PBEsol run on InN (F-43m) finished: volume per atom = 15.5 A^3/atom [expt.: InN (P63mc): volume = 15.39 Å³/atom (diffraction)]